When tetragonal ZrTi5W2Zn4 (I4/mmm) is calculated with DFT-HSE06, the volume is 16 Å³/atom.

When FeIr7 (Fm-3m) is calculated with optB86b-vdW (remark: not the ground state), the density of states within about 0.2 eV of the Fermi level is 1.081 states/eV per atom, the spin polarisation near the Fermi level is 27.53 % and the largest spin moment on one atom is 2.738 μB.

When tetragonal La4SnSe2S (I4/mmm) is calculated with PET-OMat-S (machine-learned potential), the shear modulus (Hill average) is 31.32 GPa, the Young's modulus (Hill average) is 80.48 GPa, the elastic constant C11 is 145.2 GPa, the elastic constant C12 is 18.28 GPa, the elastic constant C13 is 19.09 GPa and the elastic constant C33 is 158.2 GPa.

When chalcopyrite silver thioaluminate (I-42d) ((110) in-plane biaxial strain of -1.2%) is calculated with PET-OMat-S (machine-learned potential), the volume is 21 Å³/atom. Experimentally, unstrained AgAlS2 (I-42d) has a volume of 20.80 Å³/atom (diffraction).

We ran DD-RSH-CAM on cubic perovskite CsMgCl3 (Pm-3m) and found that its theoretical smallest direct gap is 7.483 eV. Experimentally, CsMgCl3 (P63/mmc) has a band gap of 8.5 eV.

When cubic La4NiPt3Bi4 (P-43m) is calculated with HISS+SOC, the energy of mixing from LaNiBi and LaPtBi in the F-43m structure is 7.439 meV/atom.

When SbFeO3 (Pm) is calculated with DFT-r2SCAN (remark: not the ground state), the density is 5.538 g/cm³, the mean distance to the nearest neighbour is 1.918 Å, the lattice constant a is 4.035 Å, the lattice constant b is 3.514 Å, the lattice constant c is 4.797 Å and the β of the conventional cell is 96.06 °.

We ran PET-OMAD-S+D3(BJ) (machine-learned potential) on trigonal Ga6Se5S (P3m1) (uniaxial strain ∥ [1-100]: +2.4%) and found that its lowest optical phonon at the zone centre (negative if imaginary) is 19.90 cm⁻¹.

We ran PET-MAD-S 1.6 (machine-learned potential) on pyrite-type tin(IV) oxide (Pa-3) (strained +1.5% in shear between [110] and [001]) (remark: without LO-TO splitting) and found that its highest zone-center phonon frequency is 663 cm-1. Experiment gives unstrained SnO2 (rutile, P42/mnm) a highest zone-centre phonon of 782 cm⁻¹ (single crystal, B2g).

We ran DFT-HSE06 on monoclinic NaHF (C2/m) and found that its theoretical smallest direct gap is 8.363 eV.

When SrMgAgZn (R3m) is calculated with WC, the density of states within about 0.2 eV of the Fermi level is 0.508 states/eV per atom and the mean Fermi velocity is 6.732 10⁵ m/s.

When TiMoS3Se (P3m1) (+0.75% uniaxial strain along [11-20]) is calculated with r²SCAN+D3(BJ) (remark: without LO-TO splitting), the highest zone-center phonon frequency is 426 cm-1.

When orthorhombic HfTaN (Pmn21) is calculated with DFT-r2SCAN, the phonon-limited resistivity at 300 K is 25 μΩ cm.

When tetragonal Ta8Ir (I4/mmm) is calculated with DFT-PBEsol, the formation energy is -0.2 eV/atom.

We ran DFT-r2SCAN on monoclinic plumbic oxide (C2/m) (remark: without LO-TO splitting) and found that its highest zone-center phonon frequency is 636 cm-1. Experimentally, PbO2 (P42/mnm) has a highest zone-centre phonon of 653 cm⁻¹ (Raman).

When InGa3AlSb5 (Imm2) is calculated with DFT-r2SCAN, the volume is 30 Å³/atom.

When cubic Ag3BiSe4 (P-43m) is calculated with DFT-r2SCAN, the formation energy is -0.1 eV/atom.

When monoclinic Sr2ScIn3O8 (Cm) is calculated with BLYP (remark: doubtful: it includes the strain energy of another functional's geometry), the formation energy is -2.3 eV/atom.

When orthorhombic Mg3Te2Se (Immm) is calculated with DFT-PBEsol, the lowest optical phonon at the zone centre (negative if imaginary) is 67.31 cm⁻¹.

When rhombohedral LaCuO3 (R-3c) is calculated with DFT-PBEsol, the lowest optical phonon at the zone centre (negative if imaginary) is 51.94 cm⁻¹.

When tetragonal BaMn2SbAs (I4mm) is calculated with DFT-PBEsol (remark: not the ground state), the volume is 21 Å³/atom.

When hexagonal Mo2W3N5 (P-6m2) is calculated with PET-MAD-S 1.6 (machine-learned potential), the shear modulus (Hill average) is 119.7 GPa, the Young's modulus (Hill average) is 318.9 GPa, the elastic constant C11 is 499.1 GPa, the elastic constant C12 is 197.4 GPa, the elastic constant C13 is 221.0 GPa and the elastic constant C33 is 587.2 GPa.

When AgCuSc2S4 (I-42m) is calculated with SevenNet-l3i5 (machine-learned potential), the shear modulus (Hill average) is 12.98 GPa, the Young's modulus (Hill average) is 36.30 GPa, the elastic constant C11 is 72.20 GPa, the elastic constant C12 is 58.99 GPa, the elastic constant C13 is 52.48 GPa and the elastic constant C33 is 67.47 GPa.

We ran LAK on trigonal W2V2SSe7 (P3m1) (remark: doubtful: it includes the strain energy of another functional's geometry) and found that its formation energy is -0.6 eV/atom.